Computed values

Within r2SCAN, the (1 0 0) Ta8La7SbO8N16 surface (P1) is found to have a surface energy of 1.40 J/m2.
In experiments on CuGaSe2 (I-42d), the volume is 21.76 Å³/atom (293 K, diffraction). Within HSE06, CuAu-ordered copper gallium selenide is found to have a volume of 22.1 Å³/atom.
Within HSE06, Cd7Hg8SbO16 (C2/m) is found to have a volume of 16.6 Å³/atom.
Ag16Cd7Ge8NbTe8Se24 (Cm) was studied in r2SCAN+rVV10, where its density equals 5.81 g/cm³, its energy above competing phases equals 77 meV/atom, its cohesive energy equals 3.15 eV/atom and its states at Fermi level equals 0.13 per eV per atom.
In the lab, Sn6Fe6Tb (Cmcm) shows a volume of 17.22 Å³/atom (diffraction). Within r2SCAN, Sn6Fe6Tb (Cmcm) is found to have a volume of 17.5 Å³/atom.
The (001) surface of K2NiF4-type Rb2MgF4 (I4/mmm) was studied in r2SCAN+U+rVV10, where its ionization energy equals 6.32 eV.
the (0001) ilmenite-type LN surface (R-3) was studied in r2SCAN+rVV10, where its surface energy equals 0.48 J/m2.
Cr3Si-type AlMo3 was studied in r2SCAN with the RPA's correction, where its mean energy of a set of vacancies with the RPA's correction equals 3.36 eV.
Ir2CaP2 (P3_221) was studied in r2SCAN, where its density equals 9.07 g/cm³, its energy above competing phases equals -28 meV/atom and its cohesive energy equals 5.64 eV/atom.
In the lab, RbTcO4 (I41/a) shows a volume of 18.70 Å³/atom (diffraction). Within HSE06, scheelite rubidium pertechnetate is found to have a volume of 19.6 Å³/atom.
Zn2Fe (Cmcm) was studied in r2SCAN, where its largest atomic moment equals 2.72 μB, its magnetisation equals 0.76 T, its size of the spin polarisation at Fermi level equals 10 % and its lead of parallel spins over the best other order equals 13 meV per magnetic atom.
In the lab, Cr (Im-3m) shows an ordered moment of 0.59 μB (bcc, for Cr, antiferromagnetic state). Cr (Im-3m) was studied in r2SCAN, where its largest atomic moment equals 2.51 μB, its magnetisation equals 0.00 T, its size of the spin polarisation at Fermi level equals 0.00 % and its lead of parallel spins over the best other order equals -260 meV per magnetic atom.
A substitutional N impurity at the O site in tetragonal yttrium oxyfluoride (P4/nmm) was studied in the study of a defect (r2SCAN, along one configuration coordinate), where its defect's Huang-Rhys factor equals 28.7 and its room-temperature width of the acceptor's emission band equals 0.734 eV.
Within G0W0 with spin-orbit coupling, CaZnO2 (Pnma) is found to have a theoretical band gap of 4.30 eV.
Within r2SCAN, the (2 0 1) Ni3Co2Th surface (Cmmm) is found to have a work function of 3.99 eV.
V2MnK2O7 (P-42_1m) was studied in r2SCAN+U, where its volume equals 17.1 Å³/atom.